Formula	Symmetry	Case	Functional	Remark	Atomic volume [Å³/atom]	observed
GdGeO	C2/m	-	HSE06	-	18.4	-
Zr<sub>8</sub>Fe<sub>3</sub>Ni	P422	-	mBEEF	-	18.3	-
ZnSnBi2	I-42d	-0.75% uniaxial strain along [001]	PBEsol	-	34.1	-
La<sub>2</sub>Se	Cmc2<sub>1</sub>	-	r2SCAN	-	34.9	-
Sc<sub>2</sub>HfC<sub>2</sub>	Immm	-	MACE-MPA-0 (machine-learned potential)	-	15.4	-
Cu<sub>2</sub>NiCo	P4/mmm	-	PBEsol	-	10.9	-
Mg<sub>2</sub>ZnC<sub>3</sub>N<sub>6</sub>	C2/m	-	r2SCAN	-	10.8	-
Bi<sub>2</sub>Si<sub>2</sub>O<sub>7</sub>	C2/m	at 12 GPa	MS0	-	12.2	-
MgZn<sub>8</sub>	I4/mmm	-	GAM	-	16.3	-
Pt<sub>5</sub>Au	P4/mmm	-	BEEF-vdW	-	16.4	-
KNaMg2As2	P4mm	-	PBEsol	-	24.8	-
TaPtRhZn	I-4m2	-	SevenNet-l3i5 (machine-learned potential)	-	15.3	-
V2Ni3	I4/mmm	-	r2SCAN	-	11.3	-
MgCdSi2SbAs3	P1	-	HSE06	-	25.2	-
Co<sub>3</sub>PtAl<sub>4</sub>	R3	-	HSE06	doubtful	13.5	-
zinc-blende ZnS	F-43m	+1% biaxial strain in the (110) plane	MS-PBEl	-	20.5	unstrained ZnS (F-43m): volume = 20.51 Å³/atom (diffraction)
Zn<sub>3</sub>Pt<sub>6</sub>CoNi<sub>2</sub>	C2/m	-	HSE03	doubtful	14.0	-
Ge<sub>3</sub>Sn<sub>2</sub>S<sub>3</sub>Se<sub>2</sub>	R3m	at 2 GPa	PET-OMAD-S (machine-learned potential)	-	21.2	-
InGaB<sub>2</sub>P<sub>3</sub>Sb	Cm	-	LDA	-	17.6	-
Ag2ZnSiS4	I-42m	-	PBEsol	-	20.2	-
SrMgAl	P4/nmm	-	PBEsol	-	28.7	-
Mg<sub>2</sub>Zn<sub>3</sub>S<sub>5</sub>	I4/mmm	-	r2SCAN	-	16.8	-
Co<sub>2</sub>WSi<sub>2</sub>	Fmmm	-	MACE-MPA-0 (machine-learned potential)	-	11.6	-
VCrW	I4mm	-	HSE06	-	13.3	-